Crystal  Symmetry  Method  Remark  Maximum zone-center phonon frequency (no LO-TO splitting) [cm-1]  measured
BiHfSbO<sub>6</sub>  P-31c, trigonal  r2SCAN meta-GGA  without LO-TO splitting  655  -
Na<sub>2</sub>Ga<sub>2</sub>GeSe<sub>6</sub>  Fdd2, orthorhombic  r²SCAN+rVV10  without LO-TO splitting  298  -
Mg<sub>2</sub>MnO<sub>4</sub>  Cmmm, orthorhombic  r²SCAN+U  without LO-TO splitting  624  -
CaIrAsO<sub>6</sub>  P-31c, trigonal  r2SCAN meta-GGA  has imaginary modes; without LO-TO splitting  723  -
NbMnSi  P-62m  r2SCAN meta-GGA  without LO-TO splitting  438  -
4H-germanium  -  r2SCAN meta-GGA  without LO-TO splitting  296  Ge (Fd-3m): highest zone-centre phonon = 300 cm⁻¹ (at room temperature, by Raman spectroscopy, on intrinsic Ge)
MnP-type nickel monosilicide  Pnma, orthorhombic  r2SCAN meta-GGA  without LO-TO splitting  413  NiSi (Pnma): highest zone-centre phonon = 398 cm⁻¹ (film, Raman scattering at room temperature)
Sr<sub>2</sub>FeGaO<sub>5</sub>  Cmc2<sub>1</sub>, orthorhombic  r²SCAN+U  without LO-TO splitting  689  -
SrLaAsTe  R3m, rhombohedral  r²SCAN+rVV10  without LO-TO splitting  162  -
CrTiNbO<sub>6</sub>  P4<sub>2</sub>nm, tetragonal  r²SCAN+U  has imaginary modes; without LO-TO splitting  826  -
Co<sub>5</sub>GaS<sub>8</sub>  F-43m, cubic  r2SCAN meta-GGA  has imaginary modes; without LO-TO splitting  413  -
LaBeH5  Imm2  r2SCAN meta-GGA  has imaginary modes; without LO-TO splitting  1513  -
YTeF  P4/nmm, tetragonal  r²SCAN+rVV10  without LO-TO splitting  284  -
BaAlGe  P-6m2, hexagonal  r2SCAN meta-GGA  without LO-TO splitting  343  -
MgAlVO<sub>4</sub>  Imma, orthorhombic  r²SCAN+U  has imaginary modes; without LO-TO splitting  748  -
Li<sub>3</sub>AlH<sub>6</sub> (trilithium hexahydroaluminate)  R-3, rhombohedral  r2SCAN meta-GGA  without LO-TO splitting  1665  highest zone-centre phonon = 1604 cm⁻¹ (Raman)
Rb2SnAs2  Ibam  r²SCAN+rVV10  without LO-TO splitting  235  -
UO<sub>3</sub> (uranic oxide)  Pm-3m, cubic  r2SCAN meta-GGA  has imaginary modes; without LO-TO splitting  440  -
CaVF<sub>4</sub>  I4<sub>1</sub>md, tetragonal  r²SCAN+U  without LO-TO splitting  477  -
ThP2S6  P42/m  r²SCAN+rVV10  without LO-TO splitting  633  -
Pb<sub>2</sub>WO<sub>5</sub>  C2/m, monoclinic  r2SCAN meta-GGA  without LO-TO splitting  946  highest zone-centre phonon = 923 cm⁻¹ (powder, Raman and infrared spectroscopy)
Ba2Ge5Si3O18  P-6  r2SCAN meta-GGA  without LO-TO splitting  1088  -
Mg<sub>2</sub>ZnWN<sub>4</sub>  I-42m, tetragonal  r2SCAN meta-GGA  without LO-TO splitting  903  -
ScZrTaO<sub>6</sub>  P4<sub>2</sub>nm, tetragonal  r2SCAN meta-GGA  without LO-TO splitting  830  -
Cu<sub>2</sub>TeS<sub>3</sub>  Cc, monoclinic  r2SCAN meta-GGA  without LO-TO splitting  339  -
PbSe<sub>2</sub> (lead diselenide)  I4/mcm, tetragonal  r²SCAN+rVV10  has imaginary modes; without LO-TO splitting  272  -
Ca<sub>2</sub>ZnN<sub>2</sub>  I4/mmm, tetragonal  r2SCAN meta-GGA  without LO-TO splitting  690  -
Ba<sub>7</sub>Ca<sub>2</sub>Mn<sub>3</sub>Cr<sub>2</sub>O<sub>20</sub>  C2/m, monoclinic  r²SCAN+U  has imaginary modes; without LO-TO splitting  912  -
BaAgAsS4  I-4  r²SCAN+rVV10  has imaginary modes; without LO-TO splitting  404  -
NaBa<sub>3</sub>BiO<sub>6</sub>  R-3c, rhombohedral  r2SCAN meta-GGA  without LO-TO splitting  555  -
MgHg<sub>4</sub>S<sub>5</sub>  P3m1, trigonal  r²SCAN+rVV10  without LO-TO splitting  377  -
KNp(SO<sub>4</sub>)<sub>2</sub>  P-1, triclinic  r2SCAN meta-GGA  without LO-TO splitting  1221  -